Calculated properties

formula	symmetry	system	functional	remark	result	experiment
NbNiTe5	No. 63	hole-type charge carriers	HSE06 + spin-orbit coupling	-	maximum S²σ/τ at 300 K 0.018 ×10¹⁰ W/(m K² s); maximum S²σ/τ at 600 K 0.032 ×10¹⁰ W/(m K² s); maximum S²σ/τ at 900 K 0.0028 ×10¹⁰ W/(m K² s)	-
pyrite-type GeN2	-	600 K	r²SCAN	-	lattice thermal conductivity κL 33 W m-1 K-1; lattice thermal conductivity κ_pure of isotopically pure material 34 W m-1 K-1; κ_lat (grain size 100 nm) 16 W m-1 K-1; lattice component of thermal diffusivity 7.9 mm²/s; CV 4.16 MJ/(m³ K); heat-capacity-weighted mean anharmonic linewidth relative to frequency (%) 1.3	-
rutile magnesium fluoride	-	-	r²SCAN	-	maximum phonon frequency 624 cm-1; ωLO,max at Γ 624 cm-1; average phonon frequency ⟨ω⟩ 326 cm-1; Debye temperature from the mean phonon frequency 626 K; maximum phonon gap 0 cm-1; zero-point energy 60.7 meV per atom	Debye temperature 626 K (single crystal, 173 K, from elastic constants)
InSbS4	No. 10	hole-type charge carriers	r2SCAN + spin-orbit coupling	The undoped crystal's own electrons and holes change the coefficient by 10 μV/K or more up to 10¹⁸ per cm³ at 600 K and up to 10¹⁹ at 900 K, and the second set's often at heavier doping and lower temperature too. Those values, of which some even have their sign reversed, hang on the gap, and on giving electrons and holes the same relaxation time. r2SCAN usually makes a gap too narrow. HSE06 gives these bands a gap of 1.13 eV	S at carrier concentration 1e+18 cm⁻³ and T = 300 K 540 μV K⁻¹; S at carrier concentration 1e+19 cm⁻³ and T = 300 K 343 μV K⁻¹; S at carrier concentration 1e+20 cm⁻³ and T = 300 K 160 μV K⁻¹; S at carrier concentration 1e+21 cm⁻³ and T = 300 K 45 μV K⁻¹	-